Simulation summary

Experiment gives TiPO4 (Cmcm) a bulk modulus of 72 GPa (single crystal, room-temperature X-ray diffraction under pressure).
Task: estimate the r²SCAN+U result for CrVO4-type titanium(III) phosphate [Cmcm].
Answer: pressure shift rate of the highest-frequency vibrational mode 4.3 cm-1/GPa, Grüneisen parameter of the highest-frequency mode 0.37, minimum mode Grüneisen parameter for frequencies at or above 50 cm-1 -0.12 and B 96 GPa

Q: What does r²SCAN+rVV10 give for As1 La1 Te1 [Pnma]?
A: The pressure shift rate of the highest-frequency vibrational mode is 2.4 cm-1/GPa, the Grüneisen parameter of the highest-frequency mode is 0.71, the minimum mode Grüneisen parameter for frequencies at or above 50 cm-1 is 0.4 and the B is 64 GPa.

Q: What does r²SCAN+rVV10 give for MgZnSn2As4 (magnesium zinc tin arsenide) [I-4]?
A: The pressure shift rate of the highest-frequency vibrational mode is 8.4 cm-1/GPa, the Grüneisen parameter of the highest-frequency mode is 1.62, the minimum mode Grüneisen parameter for frequencies at or above 50 cm-1 is -2.1 and the B is 60 GPa.

Task: estimate the DFT-r2SCAN result for Mn2AlSi [I4/mmm].
Answer: pressure shift rate of the highest-frequency vibrational mode 5.2 cm-1/GPa, Grüneisen parameter of the highest-frequency mode 1.66, minimum mode Grüneisen parameter for frequencies at or above 50 cm-1 1.0 and B 118 GPa

Q: What does DFT-r2SCAN give for A15 Ti3Ir [Pm-3n]?
A: The pressure shift rate of the highest-frequency vibrational mode is 1.6 cm-1/GPa, the Grüneisen parameter of the highest-frequency mode is 0.85, the minimum mode Grüneisen parameter for frequencies at or above 50 cm-1 is 0.85 and the B is 176 GPa.

Q: What does r²SCAN+rVV10 give for O7 S1 Te2 [Pmn21]?
A: The pressure shift rate of the highest-frequency vibrational mode is -3.9 cm-1/GPa, the Grüneisen parameter of the highest-frequency mode is -0.12, the minimum mode Grüneisen parameter for frequencies at or above 50 cm-1 is -1.1 and the B is 37 GPa.

Task: estimate the DFT-r2SCAN result for BaSr2F6 (barium strontium fluoride) [I4/mmm].
Answer: pressure shift rate of the highest-frequency vibrational mode 6.2 cm-1/GPa, Grüneisen parameter of the highest-frequency mode 1.21, minimum mode Grüneisen parameter for frequencies at or above 50 cm-1 0.9 and B 69 GPa

Task: estimate the DFT-r2SCAN result for EuDy2S4 (europium dysprosium sulfide) [Pnma].
Answer: pressure shift rate of the highest-frequency vibrational mode 3.5 cm-1/GPa, Grüneisen parameter of the highest-frequency mode 0.59, minimum mode Grüneisen parameter for frequencies at or above 50 cm-1 -0.6 and B 59 GPa

Task: estimate the r²SCAN+U result for LuMoO4 (lutetium molybdenum oxide) [C2/c].
Answer: pressure shift rate of the highest-frequency vibrational mode 3.8 cm-1/GPa, Grüneisen parameter of the highest-frequency mode 0.82, minimum mode Grüneisen parameter for frequencies at or above 50 cm-1 -0.8 and B 173 GPa

Q: What does DFT-r2SCAN give for CaPd2As2 (calcium palladium arsenide) [I4/mmm]?
A: The pressure shift rate of the highest-frequency vibrational mode is 7.5 cm-1/GPa, the Grüneisen parameter of the highest-frequency mode is 2.99, the minimum mode Grüneisen parameter for frequencies at or above 50 cm-1 is 1.96 and the B is 97 GPa.

Q: What does DFT-r2SCAN give for eta-carbide Mo6Ni6C?
A: The pressure shift rate of the highest-frequency vibrational mode is 3.4 cm-1/GPa, the Grüneisen parameter of the highest-frequency mode is 1.66, the minimum mode Grüneisen parameter for frequencies at or above 50 cm-1 is 1.6 and the B is 281 GPa.

Task: estimate the DFT-r2SCAN result for CaMg3O4 [Cmmm].
Answer: pressure shift rate of the highest-frequency vibrational mode 4.6 cm-1/GPa, Grüneisen parameter of the highest-frequency mode 1.16, minimum mode Grüneisen parameter for frequencies at or above 50 cm-1 0.94 and B 149 GPa